At the r2SCAN+U level, Ba2LuUO6 (space group Fm-3m) shows a maximum atomic magnetic moment μ_max of 0.89 Bohr magnetons, a saturation magnetisation μ_0M_s of 0.00 T and an energy change from FM to the most stable non-FM ordering of -1 meV per magnetic atom.

At the r2SCAN+U level, FeF3 (space group C2) shows a maximum atomic magnetic moment μ_max of 4.07 Bohr magnetons, a saturation magnetisation μ_0M_s of 0.21 T and an energy change from FM to the most stable non-FM ordering of -122.3 meV per magnetic atom. In the lab, FeF3 (Fd-3m) shows an ordered moment of 3.32 μB (for Fe, by neutron scattering). In the lab, FeF3 (R-3c) shows a saturation magnetisation of 0.004 T (300 K, weak net moment of antiferromagnet).

At the r2SCAN meta-GGA level, AgF2 (space group Cmce) shows a maximum atomic magnetic moment μ_max of 0.46 Bohr magnetons. When AgF2 (Pbca) is measured, the ordered moment is 0.7 μB (powder, for Ag, neutron diffraction).

At the r2SCAN meta-GGA level, CuSbF7 (space group Imma) shows a maximum atomic magnetic moment μ_max of 0.75 Bohr magnetons and a saturation magnetisation μ_0M_s of 0.00 T.

According to r2SCAN+U, Co3Fe8O16 (space group P2) has a maximum atomic magnetic moment μ_max of 3.95 Bohr magnetons, a saturation magnetisation μ_0M_s of 0.20 T and an energy change from FM to the most stable non-FM ordering of -233 meV per magnetic atom.

At the r2SCAN meta-GGA level, LiMn2Ga2As4 (space group C2) shows a maximum atomic magnetic moment μ_max of 4.10 Bohr magnetons, a saturation magnetisation μ_0M_s of 0.54 T, an absolute spin polarisation at the Fermi level of 100 % and an energy change from FM to the most stable non-FM ordering of 33 meV per magnetic atom.

At the r2SCAN meta-GGA level, Mn11Fe8CoB19 (space group P1) shows a maximum atomic magnetic moment μ_max of 2.49 Bohr magnetons, a saturation magnetisation μ_0M_s of 1.40 T, an absolute spin polarisation at the Fermi level of 18 % and an energy change from FM to the most stable non-FM ordering of 53 meV per magnetic atom.

At the r2SCAN+U level, K3BiCo2W2O12 (space group P42/nnm) shows a maximum atomic magnetic moment μ_max of 2.97 Bohr magnetons and a saturation magnetisation μ_0M_s of 0.00 T.

According to r2SCAN meta-GGA, ScTi2MnRu4 (space group I41/amd) has a maximum atomic magnetic moment μ_max of 3.54 Bohr magnetons, a saturation magnetisation μ_0M_s of 0.00 T, an absolute spin polarisation at the Fermi level of 0.0 % and an energy change from FM to the most stable non-FM ordering of -43 meV per magnetic atom.

According to r2SCAN meta-GGA, NbFe6Ge6 (space group P6/mmm) has a maximum atomic magnetic moment μ_max of 2.51 Bohr magnetons, a saturation magnetisation μ_0M_s of 0.00 T, an absolute spin polarisation at the Fermi level of 0.0 % and an energy change from FM to the most stable non-FM ordering of -30 meV per magnetic atom. Experiment gives NbFe6Ge6 (P6/mmm) an ordered moment of 2.05 μB (for Fe, 2 K, powder neutron diffraction).

At the r2SCAN+U level, Cs3NiO2(O2)2 (space group P1) (remark: the magnetic order is undecided) shows a maximum atomic magnetic moment μ_max of 0.79 Bohr magnetons, a saturation magnetisation μ_0M_s of 0.00 T and an energy change from FM to the most stable non-FM ordering of 0.0 meV per magnetic atom.

At the r2SCAN meta-GGA level, AlCr3S6 (space group Pna21) shows a maximum atomic magnetic moment μ_max of 2.79 Bohr magnetons, a saturation magnetisation μ_0M_s of 0.58 T and an energy change from FM to the most stable non-FM ordering of 16 meV per magnetic atom.

At the r2SCAN meta-GGA level, briartite (Cu2FeGeS4) shows a maximum atomic magnetic moment μ_max of 3.21 Bohr magnetons, a saturation magnetisation μ_0M_s of 0.00 T and an energy change from FM to the most stable non-FM ordering of -14 meV per magnetic atom. Measurements on it find an ordered moment of 3.5 μB (for Fe, give or take 0.3, at 4.2 K, by neutron diffraction, on a powder).

According to r2SCAN+rVV10, EuGa2O4 (space group C2221) (remark: the magnetic order is undecided) has a maximum atomic magnetic moment μ_max of 6.66 Bohr magnetons, a saturation magnetisation μ_0M_s of 0.79 T, an absolute spin polarisation at the Fermi level of 91 % and an energy change from FM to the most stable non-FM ordering of 1 meV per magnetic atom.

According to r2SCAN meta-GGA, VMnB4 (space group P6/mmm) has a maximum atomic magnetic moment μ_max of 3.12 Bohr magnetons, a saturation magnetisation μ_0M_s of 0.18 T, an absolute spin polarisation at the Fermi level of 64 % and an energy change from FM to the most stable non-FM ordering of -75 meV per magnetic atom.

According to r2SCAN meta-GGA, Ba2Fe2O5 (space group P-6m2) has a maximum atomic magnetic moment μ_max of 3.79 Bohr magnetons, a saturation magnetisation μ_0M_s of 0.00 T and an energy change from FM to the most stable non-FM ordering of -331 meV per magnetic atom. In experiments on BaFeO2.5 (monoclinic vacancy-ordered perovskite, P21/c), the ordered moment is 4.2 μB (for Fe, 300 K, neutron powder diffraction).

At the DFT (PBE) level, Na3CuF6 (space group P21/c) shows a maximum atomic magnetic moment μ_max of 1.11 Bohr magnetons, a saturation magnetisation μ_0M_s of 0.18 T and an energy change from FM to the most stable non-FM ordering of 0.0 meV per magnetic atom.

At the r2SCAN+U level, La2MnO4 (space group Cmce) shows a maximum atomic magnetic moment μ_max of 4.04 Bohr magnetons, a saturation magnetisation μ_0M_s of 0.00 T and an energy change from FM to the most stable non-FM ordering of -64 meV per magnetic atom.

At the DFT-LDA level, Nb2FeCo3 (space group R-3m) shows a maximum atomic magnetic moment μ_max of 0.95 Bohr magnetons, a saturation magnetisation μ_0M_s of 0.25 T, an absolute spin polarisation at the Fermi level of 13 % and an energy change from FM to the most stable non-FM ordering of 8 meV per magnetic atom.

According to DFT (PBE), CrReO4 (space group C2/m) has a maximum atomic magnetic moment μ_max of 2.08 Bohr magnetons, a saturation magnetisation μ_0M_s of 0.00 T, an absolute spin polarisation at the Fermi level of 0.0 % and an energy change from FM to the most stable non-FM ordering of -51 meV per magnetic atom. Measurements on CrReO4 (C2/m) find an ordered moment of 1.91 μB (for Cr, 2 K, neutron powder diffraction).

At the r2SCAN meta-GGA level, Ta2Fe3Co (space group P63/mmc) shows a maximum atomic magnetic moment μ_max of 2.48 Bohr magnetons, a saturation magnetisation μ_0M_s of 1.19 T and an absolute spin polarisation at the Fermi level of 3 %.

At the r2SCAN meta-GGA level, NaFeZr2F11 (space group C2/m) shows a maximum atomic magnetic moment μ_max of 3.44 Bohr magnetons, a saturation magnetisation μ_0M_s of 0.00 T and an energy change from FM to the most stable non-FM ordering of -1 meV per magnetic atom.

At the DFT (PBE) level, GdPd2Al3 (space group P6/mmm) shows a maximum atomic magnetic moment μ_max of 7.00 Bohr magnetons, a saturation magnetisation μ_0M_s of 0.00 T, an absolute spin polarisation at the Fermi level of 0.0 % and an energy change from FM to the most stable non-FM ordering of -5 meV per magnetic atom.

At the r2SCAN meta-GGA level, PtIrO4 (space group P2/m) shows a maximum atomic magnetic moment μ_max of 0.36 Bohr magnetons, a saturation magnetisation μ_0M_s of 0.00 T, an absolute spin polarisation at the Fermi level of 0.0 % and an energy change from FM to the most stable non-FM ordering of -8 meV per magnetic atom.